Computed values

[PET-OMat-S+D3(BJ) (machine-learned potential)] rhombohedral HgCd₃MgTe₅ (R3m): formation energy from the elements = -0.39 eV/atom
[LAK] tetragonal Cd₂STe (I4₁/amd): formation energy from the elements = -0.54 eV/atom
[DFT-HSE06] rhombohedral NiRhSi₄ (R3̄m): formation energy from the elements = -0.50 eV/atom
[rSCAN] trigonal Ge₆SSeTe₄ (P3m1) (remark: doubtful: it includes the strain energy of another functional's geometry): formation energy from the elements = -0.06 eV/atom
[rVV10] monoclinic ZrHfSe₂Te₂ (P2/m): formation energy from the elements = -1.04 eV/atom
[DFT-PBEsol] tetragonal Zn₂RuZr₃ (P4/mmm): formation energy from the elements = -0.40 eV/atom
[DFT-r2SCAN] triclinic CdZn₃Be₂Se₄Te₂ (P1): formation energy from the elements = -0.71 eV/atom
[DFT-r2SCAN] rhombohedral GaCu₃Sc₂ (R3̄m): formation energy from the elements = -0.38 eV/atom
[rSCAN] Sc2PdAu (Fm-3m) (remark: doubtful: it includes the strain energy of another functional's geometry): formation energy from the elements = -0.89 eV/atom
[DFT-PBEsol] CdHg2SeTe2 (I-4m2): formation energy from the elements = -0.23 eV/atom
[DFT (LDA)] trigonal RhNaKRbH₆ (P3m1) (remark: doubtful: it includes the strain energy of another functional's geometry): formation energy from the elements = -0.45 eV/atom
[LAK] cubic lanthanum iron oxide (Pm3̄m) (remark: doubtful: it includes the strain energy of another functional's geometry): formation energy from the elements = -2.78 eV/atom; vs measured: LaFeO3 (Pnma): formation enthalpy -1374 kJ/mol (298 K)
[PBEsol+SOC] cubic AuMoTi₂ (Fm3̄m): formation energy from the elements = -0.32 eV/atom
[DFT-HSE06] tetragonal Cu₃Al (P4/mmm) (remark: doubtful: it includes the strain energy of another functional's geometry): formation energy from the elements = -0.18 eV/atom; vs measured: Cu3Al (phase not stated): formation enthalpy -16.8 kcal/mol, or -0.182 eV/atom (298 K)
[DFT-HSE06] monoclinic InZnGe₃ (Cm): formation energy from the elements = 0.23 eV/atom
[DFT-r2SCAN] HfNb2O7 (Pa-3): formation energy from the elements = -3.08 eV/atom
[MACE-MPA-0 (machine-learned potential)] orthorhombic Cu₂Co₂NiTa (Imm2): formation energy from the elements = 0.02 eV/atom
[PET-MAD-S 1.6 (machine-learned potential)] In4GaAlNP5 (Cm): formation energy from the elements = -0.30 eV/atom
[AM05] monoclinic NaHTe (P2₁/m): formation energy from the elements = -0.40 eV/atom
[PET-OMat-S (machine-learned potential)] orthorhombic VCdAg₂S₂Te₂ (Fmm2): formation energy from the elements = -0.31 eV/atom
[PET-MAD-S 1.6 (machine-learned potential)] tetragonal TlAgSiSe₄ (I4̄): formation energy from the elements = -0.38 eV/atom
[DFT-HSE06] rhombohedral CGe₂Si₂ (R3m): formation energy from the elements = 0.44 eV/atom
[PET-OMat-S (machine-learned potential)] tetragonal Mg₂SeTe (I4̄2d): formation energy from the elements = -1.06 eV/atom
[DFT (LDA)] orthorhombic AlHBr (Immm) (remark: doubtful: it includes the strain energy of another functional's geometry): formation energy from the elements = -0.26 eV/atom
[DFT (LDA)] tetragonal Ag₃Hg₄ (I4/mmm) (remark: doubtful: it includes the strain energy of another functional's geometry): formation energy from the elements = 0.00 eV/atom; vs measured: Ag3Hg4 (phase not stated): formation enthalpy -1.3 kJ/mol, or -0.0019 eV/atom
[AM05] SrCaRh2Zn (Imm2): formation energy from the elements = -0.32 eV/atom
[rMS-RPBEl] orthorhombic Ga₃CuMg₂ (Pmm2) (remark: doubtful: it includes the strain energy of another functional's geometry): formation energy from the elements = -0.15 eV/atom
[DFT-PBEsol] Y3Fe2In (P4/mmm): formation energy from the elements = -0.05 eV/atom
[PET-OMAD-S (machine-learned potential)] rhombohedral In₃B₂AsSb₄ (R3m) (remark: doubtful: the cell isn't fully relaxed): formation energy from the elements = 0.30 eV/atom
[DFT-r2SCAN] orthorhombic Ti₄N₃O (Cmmm): formation energy from the elements = -2.16 eV/atom
[DFT-r2SCAN] trigonal Ti₂TaN₃ (P31m): formation energy from the elements = -1.27 eV/atom
[optB86b-vdW] trigonal AlCu₂Si₂ (P3̄m1): formation energy from the elements = 0.12 eV/atom